Q: What does PBE+D3(BJ) give for HfCl3 (hafnium chloride) in P63/mcm, No. 193 (P = 0.5 GPa)?
A: The volume is 24.7 Å³ per atom.

Task: estimate the LDA result for PbSnP2 (lead tin phosphide) in R3m, No. 160 ((0001) biaxial strain, ε = +3%).
Answer: volume 31.0 Å³ per atom

Task: estimate the r2SCAN result for SrLaAlO4 (strontium lanthanum aluminum oxide) in I4mm, No. 107.
Answer: volume 12.7 Å³ per atom

Task: estimate the GFN1-xTB (tight binding) result for Sn3SiGe4 in Cm (-1% biaxial strain in the (001) plane).
Answer: volume 26.6 Å³ per atom

Q: What does LDA give for CsCl-type CoSi in Pm-3m?
A: The volume is 10.2 Å³ per atom.

Q: What does rigid-ion Morse (force field) give for O4 Si1 Zn2 in I-42d, No. 122 ((001) biaxial strain, ε = -0.75%)?
A: The volume is 11.3 Å³ per atom.
In the lab, unstrained O4 Si1 Zn2 (R-3) shows a volume of 12.52 Å³/atom (diffraction).

Task: estimate the PET-OMAD-S (machine-learned potential) result for CsHSO4 in P21/c (-1% biaxial strain in the (100) plane).
Answer: volume 16.2 Å³ per atom
As measured, unstrained CsHSO4 (P21/c) has a volume of 16.34 Å³/atom (diffraction).

Task: estimate the SevenNet-l3i5 (machine-learned potential) result for SrAg2 intermetallic in Imma, No. 74 ((001) biaxial strain, ε = +2%).
Answer: volume 27.1 Å³ per atom
When unstrained SrAg2 (Imma) is measured, the volume is 25.57 Å³/atom (diffraction).

Q: What does PBE give for TaMo3 intermetallic in Cmmm, No. 65?
A: The volume is 16.4 Å³ per atom.

Task: estimate the PBE result for La2YAlO6 (lanthanum yttrium aluminum oxide) in P3m1, No. 156.
Answer: volume 14.3 Å³ per atom

Task: estimate the r2SCAN result for TiTaNbC3 (titanium tantalum niobium carbide) in I4mm, No. 107 (under uniaxial strain of -0.5% in the [110] direction).
Answer: volume 10.9 Å³ per atom

Q: What does PBEsol give for CsCl-type RhIn in Pm-3m, No. 221?
A: The volume is 16.2 Å³ per atom.
As measured, it has a volume of 16.32 Å³/atom (diffraction).

Q: What does PET-OMat-S (machine-learned potential) give for Ge1 S1 Se1 Sn1 in R3m, No. 160 ((0001) biaxial strain, ε = +1%)?
A: The volume is 24.8 Å³ per atom.

Task: estimate the rigid-ion Morse (force field) result for Mg2ZnO3 (magnesium zinc oxide) in P-3m1, No. 164 ((0001) biaxial strain, ε = +1%).
Answer: volume 11.3 Å³ per atom

Task: estimate the rev-vdW-DF2 result for SnPbO2 (tin lead oxide) in Pmn21, No. 31.
Answer: volume 19.0 Å³ per atom

Task: estimate the r2SCAN+D3(BJ) result for TiS3 (titanium sulfide) in P21/m, No. 11.
Answer: volume 18.4 Å³ per atom
Experimentally, TiS3 (P21/m) has a volume of 18.12 Å³/atom (293 K, diffraction).

Q: What does r2SCAN give for As1 In8 P7 in Cm, No. 8?
A: The volume is 26.1 Å³ per atom.

Task: estimate the PBE+D3(BJ) result for InBi intermetallic in P4/nmm, No. 129.
Answer: volume 29.4 Å³ per atom
Experiment gives it a volume of 29.88 Å³/atom (diffraction).

Q: What does PBE give for As2 In6 P3 Sb1 in P31m, No. 157 ((0001) biaxial strain, ε = +2%)?
A: The volume is 29.9 Å³ per atom.

Q: What does PBEsol give for Li3FeN2 (lithium iron nitride) in Ibam, No. 72 (under uniaxial strain of +2.4% in the [010] direction)?
A: The volume is 8.8 Å³ per atom.

Q: What does LDA give for β-MgCl2 in P-3m1?
A: The volume is 21.0 Å³ per atom.
When it is measured, the volume is 22.68 Å³/atom (diffraction).

Task: estimate the PBE result for TaWC2 (tantalum tungsten carbide) in R-3m, No. 166 ((10-10) biaxial strain, ε = -1.5%).
Answer: volume 10.7 Å³ per atom

Task: estimate the LDA result for SnO (tin oxide) in Cmc21, No. 36 (P = 2 GPa) (remark: doubtful).
Answer: volume 15.6 Å³ per atom
When SnO (Cmc21) at ambient pressure is measured, the volume is 19.88 Å³/atom (diffraction).

Q: What does PBEsol give for KTaO3 in Pm-3m?
A: The volume is 12.7 Å³ per atom.
Experimentally, KTaO3 (Pm-3m) has a volume of 12.69 Å³/atom (298 K, diffraction).